In the lab, unstrained BaTiO3 (P4mm) shows a band gap of 3.1 eV (powder, diffuse reflectance). Calculations on tetragonal barium titanium oxide (space group No. 99) (+1.5% biaxial strain in the (100) plane) with DFT (PBEsol) yield a calculated electronic band gap of 1.75 eV. Calculations on monoclinic indium gallium aluminum arsenide InGa4AlAs6 (space group No. 8) with GFN1-xTB (tight binding) yield a lowest zone-center optical phonon frequency (negative if imaginary) of 26.58 cm⁻¹. Calculations on rhombohedral NaLiSbNbS6 (space group No. 146) (+1.5% uniaxial strain along [0001]) with DFT (PBE) yield a strain energy of 0.350 meV/atom and an applied uniaxial stress (σ > 0 for tension) of 0.366 GPa. Calculations on monoclinic lead zirconate titanate 50/50 (Pb2ZrTiO6) (space group No. 8) with BLYP (remark: doubtful) yield a CBM effective mass of 0.61 m0. Calculations on trigonal ordered In0.5Al0.5Sb (space group No. 156) with PET-OMAD-S (machine-learned potential) yield an arithmetic mean of the Voigt and Reuss shear moduli of 22.09 GPa, a Young's modulus E in the Hill approximation of 57.14 GPa, an elastic stiffness c11 of 75.37 GPa, an elastic stiffness c12 of 33.24 GPa, an elastic stiffness c13 of 26.91 GPa and an elastic stiffness c33 of 90.24 GPa. Calculations on orthorhombic ordered Ta0.25Nb0.75O2 (space group No. 65) with DFT (PBEsol) (remark: doubtful: it includes the strain energy of another functional's geometry) yield a formation energy of -2.63 eV per atom. With PET-OMat-S (machine-learned potential), we obtain for Cd5Se4Te (space group I-4m2) a bulk modulus B_0 of 42 GPa. With MACE-MPA-0 (machine-learned potential), we obtain for Cu3Au-type Pt3Cd a V/N of 16.5 Å³ per atom. In the lab, Ba2YGaTe5 (Cmc21) shows a band gap of 1.08 eV (powder, diffuse reflectance). Calculations on orthorhombic barium yttrium gallium telluride Ba2YGaTe5 (space group No. 36) with DFT-LDA yield a calculated electronic band gap of 0.25 eV. Calculations on cubic perovskite potassium magnesium trifluoride (space group No. 221) with HSE06@PBE yield a calculated min. direct gap of 9.470 eV. With DFT (PBEsol), we obtain for rhombohedral ZnHgSSe (space group No. 160) (+1% biaxial strain in the (0001) plane) a V/N of 24.1 Å³ per atom. Calculations on monoclinic gallium aluminum selenide GaAlSe3 (space group No. 12) with DFT (PBE) yield a V/N of 23.1 Å³ per atom. Calculations on BeAl (space group P-6m2) (at 2 GPa) with DFT-LDA yield a dilatation ΔV/V of -1.924 %. With LAK, we obtain for CsCl-type AuLu (+2% biaxial strain in the (001) plane) a mean Fermi speed of 7.729 10⁵ m/s and a mean biaxial stress (tension positive) of 2.128 GPa. Calculations on Sn2SiGeS8 (space group Imm2) with MACE-MPA-0 (machine-learned potential) yield a lowest zone-center optical phonon frequency (negative if imaginary) of -263.5 cm⁻¹. With DFT (PBEsol), we obtain for hexagonal ferrous selenide (space group No. 194) a lowest zone-center optical phonon frequency (negative if imaginary) of 120.5 cm⁻¹. With DFT (PBEsol), we obtain for a sheet of molybdenum(IV) selenide (MoSe2) (-0.5% uniaxial strain along a shortest lattice vector) an electron affinity of 3.75 eV. With DFT (PBEsol), we obtain for monoclinic intermetallic RuRhAl2 (space group No. 10) (P2/m order) a V/N of 13.1 Å³ per atom. Calculations on G-phase Al16Co7Zr6 with DFT (PBEsol) yield a V/N of 14.7 Å³ per atom. Calculations on trigonal AlGaAsSb (space group No. 156) (-1.6% biaxial strain in the (0001) plane) with HSE06@PBE yield a calculated min. direct gap of 0.850 eV. Calculations on rhombohedral AuSbAsCl (space group No. 160) with DFT (PBEsol) yield a mass per unit volume of 7.574 g/cm³, a mean nearest-neighbour (NN) spacing of 2.729 Å, an a of 3.803 Å, a length of lattice vector c of 22.53 Å and a mean distance d_avg of the 13 nearest atoms from the Cl site of 3.489 Å. Calculations on a sheet of InGaSe2 with DFT-LDA (remark: without LO-TO splitting) yield a highest optical phonon frequency at Γ of 274 cm⁻¹. With PBE+D4, we obtain for monoclinic ordered Ga0.25Al0.75N (space group No. 6) (-1% biaxial strain in the (010) plane) a CBM effective mass of 0.28 m0. When unstrained Lu2O3 (Ia-3) is measured, the band gap is 5.5 eV. Calculations on A-type lutetium(III) oxide (space group No. 164) (on the lattice of Y2O3) with HSE06 hybrid DFT yield a calculated electronic band gap of 5.36 eV. Calculations on Ge9C (space group Cm) with DFT (PBEsol) yield an a of 12.77 Å, a unit cell dimension b of 3.864 Å, a length of lattice vector c of 9.472 Å, a mass per unit volume of 5.429 g/cm³, a mean nearest-neighbour (NN) spacing of 2.279 Å and a lattice angle β of the conventional cell of 119.4 °. With r2SCAN meta-GGA, we obtain for tetragonal lead manganese oxide Pb3Mn2O7 (space group No. 139) a largest local magnetic moment (spin contribution) of 3.050 Bohr magnetons. As measured, FeAs (Pnma) has a volume of 13.81 Å³/atom (diffraction). Calculations on MnP-type iron monoarsenide with PET-OMat-S (machine-learned potential) yield a V/N of 13.4 Å³ per atom. Calculations on Na2LiS3 (space group Amm2) (-2% biaxial strain in the (001) plane) with DFT (PBEsol) yield an a of 5.053 Å, a unit cell dimension b of 12.48 Å, a length of lattice vector c of 7.427 Å, a mass per unit volume of 2.114 g/cm³, a mean nearest-neighbour (NN) spacing of 2.431 Å and a smallest first-neighbour distance of sulfur of 2.130 Å. Calculations on tetragonal intermetallic AuAg9InSn (space group No. 99) (+2% uniaxial strain along [001]) with DFT (PBE) yield a V/N of 19.0 Å³ per atom. With GFN1-xTB (tight binding), we obtain for zinc-blende Si0.5Ge0.5 (space group No. 216) a V/N of 23.1 Å³ per atom. Calculations on SnSiGe2 (space group Pm) (Pm order with 44% unlike pairs) with DFT (PBE) yield a mass per unit volume of 4.702 g/cm³, a mean nearest-neighbour (NN) spacing of 2.491 Å, an a of 7.241 Å, a unit cell dimension b of 4.175 Å, a length of lattice vector c of 10.23 Å and a lattice angle β of the conventional cell of 90.05 °. With DFT (PBEsol), we obtain for tetragonal copper(II) oxide (CuO) (space group No. 131) a lowest zone-center optical phonon frequency (negative if imaginary) of 174.2 cm⁻¹.